DFT results

triclinic C14H6CrO6S [No. 2] by r2SCAN+rVV10 → V/N 11.9 Å^3/atom
tetragonal yttrium rhodium aluminum germanide Y2Rh4AlGe3 [No. 115] by r2SCAN → V/N 17.5 Å^3/atom
rhombohedral Ba-In compound Ba7In10 [No. 166] by r2SCAN → V/N 35.5 Å^3/atom
LiTlCd2Br6 [C2/c] by r2SCAN+rVV10 → V/N 32.8 Å^3/atom
monoclinic zinc aluminum sulfide Zn2Al2S5 [No. 4] by r2SCAN → V/N 20.8 Å^3/atom
tetragonal Ti-Pt-In compound Ti2Pt2In [No. 136] by r2SCAN → V/N 17.1 Å^3/atom
rhombohedral Na2Mn(CO3)2 [No. 148] by r2SCAN+U → V/N 10.9 Å^3/atom
tetragonal Fe-Au compound Fe3Au2 [No. 139] by r2SCAN → V/N 14.3 Å^3/atom
orthorhombic Zr-Ta-Ga compound Zr3TaGa2 [No. 42] by r2SCAN → V/N 19.3 Å^3/atom
PdPtBi6 [R-3] by r2SCAN+rVV10 → V/N 27.4 Å^3/atom
orthorhombic TiNbO4(OH) [No. 62] by r2SCAN+rVV10 → V/N 12.8 Å^3/atom
monoclinic BiCm3O3 [No. 12] by r2SCAN → V/N 20.5 Å^3/atom
rhombohedral Ir-Pt compound IrPt3 [No. 166] by r2SCAN → V/N 15.0 Å^3/atom
monoclinic Hf-Zr-Pt compound Hf3ZrPt4 [No. 6] by r2SCAN → V/N 18.8 Å^3/atom
CsBiSiS4 [P21/c] by r2SCAN+rVV10 → V/N 27.9 Å^3/atom [experimental value: volume 27.98 Å³/atom (153 K, diffraction)]
tetragonal Cs2HfCl5F [No. 107] by r2SCAN+rVV10 → V/N 29.5 Å^3/atom